DFT results

Crystal & Symmetry & System & experimental value & Functional & Remark & Result \\
\hline
orthorhombic Rb2AuCl & Cmcm, No. 63 & - & - & HSE06 & - & lattice parameter a 4.783 Å; b lattice parameter 26.32 Å; c-axis length 4.832 Å; density 4.405 g/cm^3; avg. NN distance rNN 3.199 Å \\
orthorhombic B3P2Sb & Imm2, No. 44 & - & - & r2SCAN & - & average volume per atom 13.5 Å3/atom \\
monoclinic AuAsTe4 & C2/m, No. 12 & +0.75% strain applied along the [100] axis & - & PBEsol & - & softest optical mode frequency at q = 0 (negative if unstable) 46.55 cm⁻¹ \\
YFeB2O6 & R-3 & - & - & HSE06 & not the ground state; without LO-TO splitting & highest Γ-point phonon frequency 1258 cm⁻¹ \\
TaMoSSe3 & P3m1 & - & - & PBEsol+DMFT & - & maximum dynamically screened moment of a d shell in the paramagnetic state 0.000 Bohr magnetons; max. instantaneous d moment 1.757 Bohr magnetons; m*/m_band 1.003 \\
trigonal AgAu2Cu9 & P-3m1, No. 164 & - & - & r2SCAN & - & density of states within about 0.4 eV of the Fermi energy 0.257 states/eV per atom \\
MgAu2F8 & C2/m & -1.5% biaxial strain in the (001) plane & unstrained MgAu2F8 (P21/c): volume 14.02 Å³/atom (diffraction) & HSE06+D3(BJ) & - & average volume per atom 13.6 Å3/atom \\
CaScPt2Ga2 & P-3m1 & on the lattice of SrScPt2Ga2 & - & PBEsol & - & ρλ along the c-axis 20.88 10⁻¹⁶ Ω m² \\
orthorhombic ordered K0.5Na2.5H2F & Cmmm, No. 65 & - & - & vdW-DF-cx & - & calculated electronic band gap 4.08 eV \\
cubic Mn2CrSn & F-43m, No. 216 & - & - & PBEsol & - & electron spin polarization in an energy window around EF -38.74 % \\
Na2ThAu2Se4 & C2/m & - & - & r2SCAN & doubtful: the gap is so narrow that the bands may be inverted & average electron effective mass 0.17 m0 \\
In8NP7 & P-4m2 & - & - & GFN1-xTB (tight binding) & - & C44 32.73 GPa; νH 0.330; empirical Vickers hardness estimate 3.865 GPa; polycrystalline P-wave velocity 4.628 km/s; isotropic aggregate VS 2.332 km/s; elastic Debye temperature θD 265.0 K \\